Simulation summary

| compound | space group | case | method | remark | result | experimental value |
|---|---|---|---|---|---|---|
| Na2Zn3Ge3P4S4 | P-4, #81 | - | HSE06 | - | energy of formation -0.57 eV per atom | - |
| Nb4BAs3 | P6_3/mmc, #194 | - | PBEsol | - | density 7.96 g/cm³; energy above competing phases 23 meV/atom; states at Fermi level 0.27 per eV per atom | - |
| BaBe8As2P4 | Immm, #71 | - | r²SCAN+rVV10 | - | net moment 0.00 μB per atom | - |
| LaSc3Te6 | Cmc21 | - | HSE06 | - | volume 34.0 Å³ per atom | - |
| magnesium antimonide (Mg3Sb2) | P-3m1, #164 | temperature: 300 | Boltzmann equation in PET-MAD, on a structure that the potential relaxed and DFT didn't | - | share of the lattice thermal conductivity that is tunnelling between modes at 300 K by the Boltzmann equation in a learned potential 9.76 %; share of the heat-carrying phonons' scattering that is by four-phonon collisions at 300 K by the Boltzmann equation in a learned potential 13.2 %; free path beyond which half of the heat is carried at 300 K by the Boltzmann equation in a learned potential 7.7 nm; lattice thermal conductivity along a at 300 K by the Boltzmann equation in a learned potential 1.28 W/(m K); lattice thermal conductivity along b at 300 K by the Boltzmann equation in a learned potential 1.28 W/(m K); lattice thermal conductivity along c at 300 K by the Boltzmann equation in a learned potential 1.52 W/(m K) | thermal conductivity = 1.55 W/(m K) (single crystal, in the basal plane, steady state below 300 K), thermal conductivity = 1.4 W/(m K) (300 K) |
| Cd3ZnSe4 | P-43m, #215 | temperature: 300 | r2SCAN | - | lattice thermal conductivity in its best direction at 300 K by the Boltzmann equation in r2SCAN 5.58 W/(m K); mean lattice thermal conductivity with one isotope of each element at 300 K by the Boltzmann equation in r2SCAN 5.65 W/(m K); share of the heat-carrying phonons' scattering that is by four-phonon collisions in r2SCAN at 300 K 25 %; free path beyond which half of the heat is carried at 300 K by the Boltzmann equation in r2SCAN 126.4 nm; lattice thermal conductivity along a at 300 K by the Boltzmann equation in r2SCAN 5.58 W/(m K); lattice thermal conductivity along b at 300 K by the Boltzmann equation in r2SCAN 5.58 W/(m K) | - |
| CsAlTe2 | C2/c, #15 | - | r²SCAN+rVV10 | - | bulk modulus 22 GPa | - |
| Pb2ThS4(101) surface | I-42d, #122 | - | r2SCAN | - | surface energy 0.33 J/m² | - |
| Mg3InN | Pm-3m, #221 | - | r2SCAN | - | bulk modulus 77 GPa | - |
| AgNiCoO4 | Pnma, #62 | - | HSE06 | without scattering by spins | lattice thermal conductivity along a at 300 K by the Boltzmann equation in HSE06 2.16 W/(m K); lattice thermal conductivity along b at 300 K by the Boltzmann equation in HSE06 25.11 W/(m K); lattice thermal conductivity along c at 300 K by the Boltzmann equation in HSE06 0.65 W/(m K); mean lattice thermal conductivity with one isotope of each element at 300 K by the Boltzmann equation in HSE06 9.54 W/(m K); lattice thermal conductivity in its best direction at 300 K by the Boltzmann equation in HSE06 25.11 W/(m K) | - |
| Nb5As4Se | P-6m2 | - | PBEsol | - | density 8.16 g/cm³; energy above competing phases 16 meV/atom; states at Fermi level 0.33 per eV per atom | - |
| ScZrP2 | P4/mmm | spin-orbit: if heavy | anisotropic Eliashberg theory in r²SCAN | - | superconducting temperature by anisotropic Eliashberg theory in r2SCAN, with any correction for spin-orbit coupling 1.5 K | - |